Benchmark for BaNi2P2O8 (R-3)

Lattice constant c: measured: 23.22 Å (4.2 K); 23.302 Å (173 K, diffraction); 23.273 Å (diffraction) | calculated: PBE+U 23.64 Å; DFT (r2SCAN) 23.36 Å; DFT-PBEsol 23.24 Å
Volume: measured: 11.98 Å³/atom (173 K, diffraction); 11.91 Å³/atom (diffraction) | calculated: r2SCAN+U 12 Å³/atom; DFT-PBEsol 11.73 Å³/atom; SevenNet-0 (machine-learned potential) 12.54 Å³/atom; DFT (r2SCAN) 11.91 Å³/atom; DFT-PBE 12.4 Å³/atom; PBE+U 12.34 Å³/atom; CHGNet 0.3.0 (machine-learned potential) 12.6 Å³/atom
Lattice constant a: measured: 4.81 Å (4.2 K); 4.8 Å (diffraction); 4.811 Å (173 K, diffraction) | calculated: PBE+U 4.849 Å; DFT (r2SCAN) 4.792 Å; DFT-PBEsol 4.768 Å
Néel temperature: measured: 24 K; 24.5 K (single crystal, magnetic susceptibility); 23.5 K (single crystal, elastic neutron scattering); 23.6 K (neutron scattering) | calculated: r2SCAN+U 11 K